formula, symmetry, case, method, remark, result, lab value
cubic ordered InAs₀.₂₅P₀.₇₅, "P4̄3m, No. 215", -, GFN1-xTB (tight binding), -, compression modulus 64 GPa, -
trigonal MoSSe, "P3̄m1, No. 164", "2D sheet, number of layers: 1", LDA, doubtful, VBM depth below vacuum 5.52 eV, -
rhombohedral HfNb₂TaC₃, "R3m, No. 160", "neutral V_Hf center, supercell size: 28 atoms, reference: pure elements", GGA-PBE, -, defect formation enthalpy ΔH_f 3.83 eV, -
WReSe4, Cm, "sheet, 1 layer", PBE+rVV10L, -, N(E) within ~0.2 eV of E_F 0.374 states/eV per atom, -
orthorhombic In₂Ba₂O₅, -, "neutral V_In center (4-fold site), cell size N_atoms = 36", GGA-PBEsol, "doubtful: the moment doesn't fit the electron count, so bands are partly filled on this k-mesh", calculated widest DOS gap near the Fermi level E_F 1.669 eV; calculated E_gap (HOMO-LUMO) 0.000 eV, "In2Ba2O5 (Ima2): optical gap 2.94 eV (at an unstated temperature, by diffuse reflectance spectroscopy, on a polycrystal)"
triclinic Ga₆AlScO₁₂, "P1, No. 1", "neutral V_O center (site 3 of 12), cell size N_atoms = 40", HSE06, -, calculated widest DOS gap near the Fermi level E_F 3.603 eV; calculated E_gap (HOMO-LUMO) 3.603 eV, -
triclinic Zn₂HgCd₃Te₆, "P1, No. 1", -, PBE+D3, doubtful: it includes the strain energy of another functional's geometry, formation energy from the elements -0.36 eV per atom, -
tetragonal MnK₂F₄(001) surface, "I4/mmm, No. 139", 13.1 Å thick layer, MACE-MPA-0+D3(BJ) (machine-learned potential), -, surface formation energy 0.27 J/m², -